When double perovskite Sr2ScSbO6 [P21/c] is calculated with HSE06, the calculated band gap is 5.78 eV.
When Sc5Se8 [C2/m] is calculated with r2SCAN+rVV10, the calculated band gap is 0.00 eV.
We ran r2SCAN+rVV10 on Hg4MnIn2Te8 [I-4m2] and found that its calculated band gap is 0.75 eV.
When NbBr4Cl [P-1] is calculated with HSE06, the calculated band gap is 2.50 eV.
When Bi2Ti4O11 [C2/m] is calculated with HSE06+D3, the calculated band gap is 3.58 eV. When Bi2Ti4O11 (monoclinic, C2/c) is measured, the optical gap is 3.24 eV (powder, UV-Vis diffuse reflectance).
When Hg4BeSe5 [I-4] is calculated with HSE06, the calculated band gap is 0.61 eV.
When Sn4S5 [I4/m] is calculated with HSE06+D3, the calculated band gap is 0.00 eV.
We ran HSE06 with spin-orbit coupling on Au2Bi3 [P63/mmc] and found that its calculated band gap is 0.00 eV.
We ran HSE06 on Ra3La4O9 [Cc] and found that its calculated band gap is 5.07 eV.
We ran HSE06 on Tl2Ca3Cl8 [R-3m] and found that its calculated band gap is 5.69 eV.
We ran HSE06 on AgMo2SbO8 [C2/m] and found that its calculated band gap is 2.36 eV.
We ran HSE06 on Ca2GdO3 [Immm] and found that its calculated band gap is 0.00 eV.
When BaTl2Sb [P4mm] is calculated with r2SCAN+rVV10, the calculated band gap is 0.00 eV.
We ran HSE06 on Lu16Bi15NbO48 [P1] and found that its calculated band gap is 1.44 eV.
We ran HSE06 on KNaCl2 [R-3m] and found that its calculated band gap is 6.44 eV.
We ran r2SCAN+rVV10 on ScTaC2 [R-3m] and found that its calculated band gap is 0.00 eV.
We ran HSE06 on Cd2SnSiAs4 [I-4] and found that its calculated band gap is 0.92 eV.
When SnHPO3 [Cc] is calculated with HSE06, the calculated band gap is 4.61 eV.
When Mn5Ge [Amm2] is calculated with r2SCAN, the calculated band gap is 0.00 eV.
We ran DD-RSH-CAM with spin-orbit coupling on Mg3ZnS4 [P-43m] and found that its calculated band gap is 5.08 eV.
When sulvanite-type Cu3VTe4 [P-43m] is calculated with DD-r2SCANH with spin-orbit coupling, the calculated band gap is 1.12 eV.
We ran HSE06 on La3In5O12 [Ia-3d] and found that its calculated band gap is 3.71 eV.
When CdIn2S4 [I-4] is calculated with HSE06, the calculated band gap is 2.54 eV. In the lab, CdIn2S4 (thiospinel, Fd-3m) shows a band gap of 2.3 eV (powder, UV-vis/NIR diffuse reflectance).
We ran HSE06 on MnOCl [P21/m] and found that its calculated band gap is 2.28 eV.
When BaPd5Si12 [C2/m] is calculated with r2SCAN, the calculated band gap is 0.00 eV.
When Cs2SnSe3 [C2/m] is calculated with DD-r2SCANH with spin-orbit coupling, the calculated band gap is 3.67 eV.
When BaZnF4 [Cmc21] is calculated with HSE06, the calculated band gap is 7.03 eV.
When K2TeS3 [P-3] is calculated with HSE06, the calculated band gap is 3.58 eV.
We ran HSE06+D3 on CuAuInAlTe4 [I-4] and found that its calculated band gap is 1.27 eV.
We ran an optimally tuned hybrid with spin-orbit coupling on calcite-type InBO3 and found that its calculated band gap is 5.90 eV. When it is measured, the band gap is 5.3 eV (calcite type, powder).
We ran HSE06 on α-As4S4 and found that its calculated band gap is 2.55 eV. In the lab, As4S4 (P21/c) shows a band gap of 2.4 eV (α-realgar).
We ran HSE06 on LuCuO2 [R-3m] and found that its calculated band gap is 3.85 eV.